DFT results

GGA-PBEsol run on Al3PN2 in Cmc2_1 finished: static dielectric constant = 12.4
GGA-PBE run on AlAs (aluminum arsenide) finished: static dielectric constant = 11.6 [measured: static permittivity 10.06 (300 K, derived from the measured refractive index)]
GGA-PBEsol run on BaK2S2 (barium potassium sulfide) in P-3m1 finished: static dielectric constant = 10.2
GGA-PBEsol run on ordered Hf0.75Zr0.25O2 in Amm2 (remark: doubtful) finished: static dielectric constant = 58.0